Calculated properties

Q: What does PBE0 give for In2Te3 [Imm2]?
A: The calculated least direct gap is 1.63 eV.
Experiment gives In2Te3 (F-43m) a smallest direct gap of 1.14 eV (298 K).

Q: What does RPBE give for tolbachite (CuCl2) (remark: in its own antiferromagnetic order)?
A: The magnetic moment is 0.00 μB/atom.

Q: What does DFT-HSE06 give for Th3P4-type La3Te4 (on the r2SCAN+rVV10 structure)?
A: The calculated band gap is 0.00 eV.

Task: estimate the DFT-PBEsol result for A15 Nb3Ge [Pm-3n].
Answer: magnetic moment 0.00 μB/atom

Q: What does r2SCAN0 give for zircon-type TmPO4 (remark: 4f levels left out)?
A: The calculated band gap is 9.50 eV.

Task: estimate the vdW-DF3-opt2 result for MnB4 [P21/c, monoclinic].
Answer: lattice constant a 5.423 Å, lattice constant b 5.342 Å, lattice constant c 5.456 Å and cell angle β 114.88 degrees
When it is measured, a = 5.476, b = 5.367, c = 5.502 Å (monoclinic, Peierls-distorted, single crystal, 300 K, P21/c setting, single-crystal X-ray diffraction, on the paper's own axes).

Task: estimate the DFT-PBEsol result for stibnite Sb2S3 [Pnma].
Answer: formation energy -0.30 eV/atom
As measured, Sb2S3 (Pnma) has a formation enthalpy of -35.7 kcal/mol (291 K).

Q: What does revPBE+D3 give for rock-salt NaCl?
A: The elastic constant C33 is 62.4 GPa, the elastic constant C44 is 11.8 GPa and the elastic constant C66 is 11.8 GPa.
Experimentally, it has a C44 of 13 GPa (single crystal) and a C66 of 12.8 GPa (single crystal).

Task: estimate the vdW-DF-cx result for paraelectric SbSI [Pnma].
Answer: formation energy -0.36 eV/atom
In the lab, SbSI (phase not stated) shows a formation enthalpy of -25.4 kcal/mol (vapour pressure measurement).

Q: What does DFT (LDA) give for NiWO4 [P2/c] (remark: of the electrons alone, at long wavelengths)?
A: The refractive index is 3.76 and the birefringence is 0.650.

Task: estimate the B3LYP result for NaYbS2 [R-3m, rhombohedral].
Answer: calculated band gap 1.84 eV
Experimentally, it has a band gap of 2.7 eV (optical absorption).

Task: estimate the HSEsol result for Cu2NiSn [Fm-3m].
Answer: volume 13.2 Å³/atom
When it is measured, the volume is 13.26 Å³/atom (diffraction).

Q: What does B3LYP give for K2EuGeSe5 [P21/c, monoclinic]?
A: The spin moment of Eu is 6.93 μB.

Q: What does PET-MAD (a learned potential that was trained on r2SCAN), at its own relaxed structure and not DFT's give for γ-WO3?
A: The volume is 13.5 Å³/atom.
Experimentally, it has a volume of 13.22 Å³/atom (diffraction).

Q: What does rev-vdW-DF2 give for LaIn3 [Pm-3m, cubic]?
A: The lattice constant a is 4.756 Å.
In experiments on it, a = 4.739 Å.

Q: What does DFT-r2SCAN give for K2EuSiSe5 [P21/c]?
A: The spin moment of Eu is 6.83 μB.

Task: estimate the revPBE+D3 result for CoPS3 [C2/m, monoclinic].
Answer: longitudinal speed of sound 5.13 km/s, transverse speed of sound 2.94 km/s and Debye temperature 356 K

Q: What does B3LYP give for Ga4SnS7 [Pc, monoclinic]?
A: The lattice constant a is 7.482 Å, the lattice constant b is 6.572 Å, the lattice constant c is 12.817 Å and the cell angle β is 105.76 degrees.
In the lab, it shows a = 7.269, b = 6.361, c = 12.408 Å (293 K, X-ray diffraction, on the paper's own axes).

Task: estimate the DFT-HSE06 result for rock-salt EuS.
Answer: static dielectric constant 13.9
Measurements on it find a static permittivity of 11.1.

Q: What does optB86b-vdW give for CaB6 [Pm-3m, cubic]?
A: The lattice constant a is 4.137 Å.
Experiment gives CaB6 (Pm-3m) a = 4.148 Å (CaB6 type, X-ray diffraction).

Task: estimate the revTPSS result for chalcopyrite AgInS2.
Answer: volume 24.7 Å³/atom
As measured, it has a volume of 24.16 Å³/atom (diffraction).

Task: estimate the r2SCAN0 result for diamond cubic Si [Fd-3m].
Answer: calculated least direct gap 4.03 eV
Experiment gives it a smallest direct gap of 3.48 eV.

Task: estimate the DFT-PBEsol result for Sc5Pb3 [P63/mcm, hexagonal].
Answer: lattice constant a 8.447 Å and lattice constant c 6.102 Å
When it is measured, a = 8.467, c = 6.158 Å (diffraction).

Task: estimate the optB86b-vdW result for Bi4Si3O12 [I-43d].
Answer: lattice constant a 10.312 Å
In experiments on Bi4Si3O12 (I-43d), a = 10.287 Å (diffraction).

Task: estimate the PBE+D3 result for zircon-type LuVO4 [I41/amd, tetragonal].
Answer: highest phonon at Γ with LO-TO splitting 944 cm⁻¹

Q: What does optB88-vdW give for monazite LaPO4?
A: The formation energy is -3.24 eV/atom.
As measured, it has a formation enthalpy of -1912.5 kJ/mol, or -3.3036 eV/atom (monoclinic, 298 K).

Q: What does BEEF-vdW give for Ni3B [Pnma, orthorhombic]?
A: The lattice constant a is 5.212 Å, the lattice constant b is 6.675 Å and the lattice constant c is 4.419 Å.
In the lab, it shows a = 5.222, b = 6.617, c = 4.392 Å (293 K, diffraction, on the paper's own axes).

Task: estimate the DFT (LDA) result for bütschliite K2Ca(CO3)2.
Answer: calculated least direct gap 4.37 eV

Task: estimate the BEEF-vdW result for corundum-type V2O3 [R-3c] (remark: in its own antiferromagnetic order).
Answer: magnetic moment 0.00 μB/atom

Q: What does DFT-r2SCAN give for CsCl-type YIr?
A: The volume is 20.0 Å³/atom.
As measured, YIr (Pm-3m) has a volume of 19.65 Å³/atom (diffraction).

Task: estimate the RPBE result for demicheleite-(Br) (BiSBr) (remark: it relaxed far from the starting structure).
Answer: volume 42.6 Å³/atom
Experimentally, it has a volume of 26.00 Å³/atom (diffraction).

Q: What does r2SCANh give for 6H-B Ba3NiSb2O9?
A: The spin moment of Ni is 1.68 μB.